Calculated properties

## Ba₂FeIn₂O₆ (No. 12)
PBE+U results
a: 5.605 Å
cell length b: 5.419 Å
lattice constant c: 12.28 Å
conventional unit cell angle β: 102.3 deg

## Gd₃WO₆Cl₃ (No. 176)
PBE+U results
a: 9.244 Å
lattice constant c: 5.340 Å
experimental value: a = 9.126, c = 5.267 Å (single crystal, single-crystal XRD)